With HSE, we obtain for Bi_Zn in orthorhombic ZnSiN2 (1 in 8) a computed largest E_g near the Fermi energy of 1.569 eV, a computed HOMO-LUMO gap of 1.200 eV, a net magnetic moment of the simulation cell (spin only) of 1 μB and a maximum local spin moment of 0.169 μB.

With GGA-PBEsol, we obtain for Li_i× in tetragonal YOCl (space group P4/nmm) (24-atom cell) a computed largest E_g near the Fermi energy of 4.323 eV and a computed HOMO-LUMO gap of 0.000 eV.

Calculations on V_Ag× (site 2 of 2) in β-Ag2HgI4 (35-atom cell) with HSE (remark: doubtful: the run may have ended in a false, metastable or unconverged electronic or spin state) yield a computed largest E_g near the Fermi energy of 2.226 eV. In experiments on Ag2HgI4 (I-4), the band gap is 2.45 eV (nanostructure, diffuse reflectance).

With GGA-PBEsol, we obtain for MnBiS2Br (space group C2/m) (remark: not the ground state) a computed largest E_g near the Fermi energy of 0.328 eV and a computed HOMO-LUMO gap of 0.328 eV.